Sc(HCO2)3 (R-3c): calculated and measured properties

Volume. Calculations give 10.75 Å³/atom with r2SCAN+rVV10. Experiment gives 11.48 Å³/atom (293 K, diffraction).